First-principles data

CaCl2-type CaBr2, biaxial ε∥ = +2.4%, (100) plane by vdW-DF-cx (remark: without LO-TO splitting) -> highest optical phonon frequency at Γ 202 1/cm
CrTiWN3 (No. 164) by PET-OMat-S (machine-learned potential) -> lowest Γ-point phonon frequency excluding acoustic modes (imaginary reported as negative) 59.64 1/cm
KLaTi2O6 (No. 123), biaxially strained by +2% in the (001) plane, cell otherwise fixed by LDA (remark: doubtful) -> orientationally averaged effective hole mass (harmonic average) 1.187 m_e
CaC2-type BaO2, +2% uniaxial deformation along [100] by PBEsol -> cell volume per atom 16 Å3/atom [expt.: unstrained BaO2 (I4/mmm): volume 16.33 Å³/atom (diffraction)]
Ru2Co (No. 194) by SevenNet-l3i5 (machine-learned potential) -> cell volume per atom 13 Å3/atom
ordered CsPbBr1.5I1.5 (No. 47) by PET-OMat-S (machine-learned potential) -> G_VRH 7.08 GPa, polycrystalline Young's modulus (Hill) 18.64 GPa
C15 ZrZn2 (Fd-3m), at 2.5 GPa by PBEsol (remark: without LO-TO splitting) -> highest optical phonon frequency at Γ 286 1/cm
ScPb2BiO6 (Fm-3m), on the lattice of ScPb2SbO6 by HSE06 -> theoretical direct gap Eg,dir 3.732 eV
SrHfO3 (Cmcm), +1% uniaxial strain along [100] by HSE06@PBE -> theoretical Eg 5.7 eV [expt.: unstrained SrHfO3 (cubic perovskite, Pm-3m): band gap 6.1 eV]
CuCo2O3 (No. 156), P = 16 GPa by PBEsol (remark: doubtful) -> spin polarization near the Fermi level -12.09 %
ordered Zn0.5Hg0.5Se (No. 115) by Stillinger-Weber (force field) -> lowest Γ-point phonon frequency excluding acoustic modes (imaginary reported as negative) 81.29 1/cm
ZrHfO4 (P-4m2) by GW (G0W0 from PBE) -> theoretical direct gap Eg,dir 5.919 eV
Sr2TiSnO6 (No. 12) by PBEsol (remark: doubtful: it includes the strain energy of another functional's geometry) -> formation energy per atom -2.8 eV/atom
HfIr2 (No. 227), constrained to the HfCo2 lattice by optB88-vdW -> electronic DOS g(EF) 0.683 states/eV per atom
Ge3Si5 (P3m1) by PBE -> lattice parameter a 3.919 Å, unit-cell edge length c 12.95 Å, crystal density 3.454 g/cm³, mean nearest-neighbor separation 2.404 Å
TiMoSi4 (No. 22) by LDA -> cell volume per atom 13 Å3/atom